According to PBE+D3(BJ), W2MoS5Se (space group Cm) has a shortest center-to-vertex distance in the W coordination polyhedron of 2.393 Å and a largest W–ligand distance in the first coordination shell of 2.528 Å. At the MACE-MPA-0 (machine-learned potential) level, Al2In4B2Sb3As5 (space group Amm2) (shear strain of +3.38% between the [100] and [010] directions) shows a strain energy of 1.221 meV per atom and a shearing stress of 0.438 GPa. According to PBE+U, Na2CoSn2O6 (space group Fdd2) has a highest spin moment of any atom of 2.670 Bohr magnetons. According to r2SCAN, Al4In2NP5 (space group Cm) (ε_[100] = +1.5%, uniaxial) has a strain energy of 1.800 meV per atom and a stress along the uniaxial loading direction (positive for tension) of 1.963 GPa. At the PET-MAD-S 1.6 (machine-learned potential) level, AlAg (space group Pmmn) (+1.2% isotropic strain within the (010) plane) shows a volume of 16.6 A^3/atom. When unstrained AlAg (R-3m) is measured, the volume is 17.18 Å³/atom (diffraction). At the MACE-MPA-0 (machine-learned potential) level, ordered Na0.5Li0.5C (space group C2/c) (ε_biax = +1.5% in the (001) plane, all other strains zero) shows a strain energy of 2.523 meV per atom and an average in-plane stress (tensile positive) of 1.794 GPa. According to PBEsol, rutile NiF2 (remark: doubtful) has a volume of 10.6 A^3/atom. As measured, NiF2 (P42/mnm) has a volume of 11.11 Å³/atom (diffraction). According to LDA, ZrWS4 (space group P-6m2) (using the WMoS4 cell parameters) (remark: doubtful) has an average DOS within approximately ±0.2 eV of the Fermi level of 0.234 states/eV per atom. At the PBEsol level, ordered AlP0.5As0.5 (space group R3m) (+2.4% isotropic strain within the (0001) plane) shows a strain energy of 12.70 meV per atom and an average in-plane stress (tensile positive) of 3.838 GPa. According to r2SCAN, K2SnGeBr6 (space group Pm) (on the lattice of K2SnGeCl6) has a theoretical minimum direct band gap of 2.871 eV. At the HSE06@PBE level, tetragonal SiS2 (ε_biax = +1.6% in the (001) plane, all other strains zero) shows a theoretical band gap E_g of 4.44 eV. According to LDA, a freestanding sheet of CrTe2 (uniaxial strain of +0.8% parallel to the shortest primitive vector) has an electron work function of 5.33 eV. At the r2SCAN level, Sn2ZnMgO6 (space group R3) (remark: doubtful: it includes the strain energy of another functional's geometry) shows an E_f of -2.02 eV atom⁻¹. According to MACE-MPA-0 (machine-learned potential), Zr2HfSiO8 (space group I-4) has an E_f of -3.40 eV atom⁻¹. At the r2SCAN0 level, Ta2O5 (space group Cmmm) (+2.25% biaxial strain in the (001) plane) shows a theoretical minimum direct band gap of 5.232 eV. When unstrained Ta2O5 (Amm2) is measured, the band gap is 4.0 eV (powder, diffuse reflectance). At the MACE-MPA-0 (machine-learned potential) level, Ta4C3N (space group Fmm2) (shear strain of +3.38% between the [100] and [010] directions) shows a strain energy of 1.660 meV per atom and a shearing stress of 1.395 GPa. According to PET-MAD-S 1.6 (machine-learned potential), Ga2InSc2N5 (space group Immm) (remark: without LO-TO splitting) has an ω_max(Γ) of 690 cm^-1. At the PET-OMAD-S (machine-learned potential) level, ordered Al0.5Ga0.5P (space group P-4m2) shows a volume of 20.3 A^3/atom. According to PBE+D3(BJ), B2NP (space group Pmm2) has a volume of 12.0 A^3/atom. At the PBEsol level, Sr3SeTe2 (space group P-6m2) (remark: without LO-TO splitting) shows an ω_max(Γ) of 172 cm^-1. At the HSE06@PBE level, ordered Na1.5Li1.5Bi (space group P3m1) shows a theoretical minimum direct band gap of 0.632 eV. According to RPBE, HfN (space group P6_3/mmc) (initial structure: NiAs type) (remark: doubtful: it includes the strain energy of another functional's geometry) has a ΔE (vs. P63/mmc phase) of 322.0 meV per atom. According to LDA, AlGaSc2O6 (space group Cm) has an E_f of -3.24 eV atom⁻¹. At the LAK level, AlAuTe2 (space group P-3m1) shows an average DOS within approximately ±0.2 eV of the Fermi level of 0.336 states/eV per atom and a mean Fermi speed of 5.230 10⁵ m/s. According to MACE-MPA-0 (machine-learned potential), KLaTiO4 (space group P4/nmm) has a volume of 14.6 A^3/atom. In experiments on it, the volume is 14.20 Å³/atom (298 K, diffraction). At the PBE0 level, AlAuTeSe (space group Pmm2) shows a theoretical minimum direct band gap of 0.203 eV. At the PBEsol0 level, La3Ti2N3O4 (space group I-4m2) (-1.5% uniaxial strain along [001]) shows a theoretical minimum direct band gap of 2.851 eV. At the r2SCAN level, BiAuHg2 (space group F-43m) (at 6 gigapascals) shows a lattice parameter a of 7.093 Å, a mass density of 15.02 g cm⁻³, a ⟨d_NN⟩ of 3.071 Å, a shortest center-to-vertex distance in the Au coordination polyhedron of 3.071 Å, a largest Au–ligand distance in the first coordination shell of 3.071 Å and a relative volume variation of -7.501 %. According to PBE, SnCa3S (space group Pm-3m) has a polycrystalline shear modulus in the Voigt-Reuss-Hill approximation of 28.47 GPa, an E_VRH of 68.78 GPa, a c11 of 100.0 GPa, a c12 of 8.84 GPa and a c44 of 20.58 GPa. According to HSE06@PBE, ordered Ge0.5Si2.5N4 (space group Pm) (+2% [010] uniaxial strain, lateral dimensions fixed) has a theoretical band gap E_g of 5.25 eV. According to PBEsol, HfZr2O6 (space group Immm) has a mass density of 7.848 g cm⁻³, a ⟨d_NN⟩ of 2.180 Å, a lattice parameter a of 3.572 Å, a lattice constant b of 5.052 Å, a c-axis lattice parameter of 10.71 Å and a mean Hf-site bond distance (CN = 8) of 2.178 Å. According to PBEsol, a freestanding sheet of ordered W0.5Mo0.5Se2 (ε = +2.4% along the shortest lattice translation, zero transverse strain) has a ⟨d_NN⟩ of 2.518 Å, a vertical distance between the top and bottom atoms of 3.310 Å, a shortest center-to-vertex distance in the W coordination polyhedron of 2.516 Å and a largest W–ligand distance in the first coordination shell of 2.536 Å.